Computed values

SevenNet-0 (machine-learned potential) gives AlGaO3 (Cm) an average volume per atom of 14.2 Å³ per atom.

PET-OMat-S (machine-learned potential) gives CoNi3Si8 (P4/mmm, tetragonal) an average volume per atom of 13.1 Å³ per atom.

GGA-PBEsol gives ordered AlAs0.8Sb0.2 (R3m, rhombohedral) (uniaxially strained by -0.8% along [0001]) an average volume per atom of 24.0 Å³ per atom.

GGA-PBE gives MnTaN2 (P-6m2, hexagonal) (remark: not the ground state) an average volume per atom of 10.0 Å³ per atom.

GGA-PBEsol gives Au2CuInSn4 (P2/m, monoclinic) an average volume per atom of 23.0 Å³ per atom.

PET-OMAD-S (machine-learned potential) predicts that Cd6S3SeTe2 (P3m1, trigonal) has an average volume per atom of 28.3 Å³ per atom.

PET-OMAD-S (machine-learned potential) predicts that Nb3Si3C4Ge2 (P3m1, trigonal) (pressurized to 20 GPa) has an average volume per atom of 12.8 Å³ per atom.

GGA-PBE gives Ge2SiN4 (P21/m) an average volume per atom of 12.0 Å³ per atom.

GGA-PBE gives Al3As2Bi (P3m1, trigonal) an average volume per atom of 26.5 Å³ per atom.

PET-OMat-S (machine-learned potential) gives tetragonal NbRu (pressurized to 20 GPa) an average volume per atom of 14.9 Å³ per atom. Measurements on NbRu (P4/mmm) at ambient pressure find a volume of 15.21 Å³/atom (diffraction).

GFN1-xTB (tight binding) predicts that In7P5As2 (R3m, rhombohedral) has an average volume per atom of 27.0 Å³ per atom.

DFT-LDA predicts that face-centered cubic Pb has an average volume per atom of 29.7 Å³ per atom. Experiment gives it a volume of 30.32 Å³/atom (diffraction).